Computed values

Crystal  Symmetry  Case  Theory  Remark  Result  observed
Ge2 Nb1 Si2 Ta1 Ti2  No. 25  +2% equibiaxial strain in (010)  PET-OMAD-S (machine-learned potential)  -  strain energy per atom 10.82 meV atom⁻¹; mean in-plane stress σ∥ (positive = tensile) 5.333 GPa  -
GaSr2VO6  P4/mmm  -  DFT (PBE)  -  ΔHf -2.50 eV/atom  -
defect chalcopyrite ZnGa2S4  I-4  +1% biaxial strain in the (001) plane  SCAN  -  electron effective mass m* 0.24 m_e  -
body-centered tetragonal ZnO  -  -  DFT (PBE)  -  calculated VBM–CBM gap 0.75 eV  ZnO (phase not stated): band gap 3.37 eV (bulk literature value)
In2Ga2As3Sb  R3m  +0.75% uniaxial strain along [0001]  WC  -  mean atomic volume 27.6 Å3/atom  -
Pd1 Pt1  No. 123  in the NiPt lattice  DFT (PBEsol)  -  average nearest-neighbor distance 2.604 Å; average Pd-site bond length (12 nearest neighbors) 2.629 Å  -
Al2 Mo1  No. 225  in the Al2Cu lattice  DFT (PBE)  -  lowest optical phonon frequency at Γ (imaginary shown as negative) 314.9 cm-1  -
Al1 As1 Ga1 P1  No. 156  -0.5% equibiaxial strain in (0001)  DFT (PBEsol)  doubtful  static εr 12.4  -
O2 Pb1 Sn1 Sr6  No. 123  P4/mmm ordered phase, 67% dissimilar pairs  DFT (PBE)  -  energy per atom referenced to the Fm-3m atomic arrangement -0.129 meV atom⁻¹  -
Fe1 La2 O6 Ti1  No. 123  -  r2SCAN meta-GGA  doubtful  D(E) averaged from about 0.2 eV below to about 0.2 eV above EF 0.209 states/eV per atom; spin polarization around the Fermi energy -99.08 %; largest single-site spin moment (m_max) 3.845 Bohr magnetons  -
Mo3 Ta1  No. 223  -  MACE-MPA-0 (machine-learned potential)  -  lowest optical phonon frequency at Γ (imaginary shown as negative) 68.43 cm-1  -
Al1 Cu1 In1 Ti1  No. 99  -  PET-OMat-S (machine-learned potential)  -  lowest optical phonon frequency at Γ (imaginary shown as negative) 96.55 cm-1  -
C2 Si1 Zr1  No. 156  -  PET-OMat-S (machine-learned potential)  -  mean atomic volume 13.5 Å3/atom  -
Ca1 Hf2 S6 W2  No. 123  in the BaHf2W2S6 lattice  DFT (PBEsol)  -  average nearest-neighbor distance 2.520 Å; average Ca-site bond length (12 nearest neighbors) 3.325 Å  -
Al5 As1 P3 Sb1  No. 160  -  r2SCAN meta-GGA  -  electron effective mass m* 0.34 m_e  -
Bi1 Sb5 Se3 Te6  -  ultrathin sheet, uniaxial strain of +1.5% parallel to the shortest primitive vector  DFT (PBEsol)  -  ionization potential 5.05 eV  -
rock-salt RbBr  Fm-3m  +2% biaxial strain in the (001) plane, other dimensions held  r2SCAN meta-GGA  -  electron effective mass m* 0.38 m_e  -
Pt1 S2  No. 164  -0.8% equibiaxial strain in (0001)  PET-MAD-S 1.6+D3(BJ) (machine-learned potential)  doubtful: it relaxed to a cell whose proportions differ from the given one's by over 8%  mean atomic volume 18.4 Å3/atom  unstrained Pt1 S2 (P-3m1): volume 18.26 Å³/atom (diffraction)
Mn1 Se1  No. 119  -1.2% equibiaxial strain in (110)  WC  -  magnetic moment per atom 0.00 Bohr magnetons per atom  -
Ag1 Cl2 Cu1  No. 115  -  GFN1-xTB (tight binding)  doubtful: it relaxed to a cell whose proportions differ from the given one's by over 8%  electron effective mass m* 0.69 m_e  -
L12 TaIr3  No. 221  biaxially strained by +2.25% in the (001) plane, cell otherwise fixed  DFT (PBEsol)  -  D(E) averaged from about 0.2 eV below to about 0.2 eV above EF 0.392 states/eV per atom; average Fermi velocity 5.789 10⁵ m/s; strain energy per atom 35.23 meV atom⁻¹; mean in-plane stress σ∥ (positive = tensile) 16.36 GPa  -
Au1 Zr2  No. 139  -  DFT (PBEsol)  -  D(E) averaged from about 0.2 eV below to about 0.2 eV above EF 0.521 states/eV per atom; average Fermi velocity 4.385 10⁵ m/s  -
Bi1 Fe2 O6 Ti1  No. 146  ε_[0001] = -1.5%, uniaxial  DFT (PBEsol)  not the ground state  D(E) averaged from about 0.2 eV below to about 0.2 eV above EF 0.578 states/eV per atom; spin polarization around the Fermi energy -98.37 %; largest single-site spin moment (m_max) 3.789 Bohr magnetons; strain energy per atom 1.030 meV atom⁻¹; σ_uniaxial (tensile > 0) -1.790 GPa  -
Nb3 Si1  No. 221  -  DFT (PBE)  -  D(E) averaged from about 0.2 eV below to about 0.2 eV above EF 0.984 states/eV per atom; average Fermi velocity 3.018 10⁵ m/s  -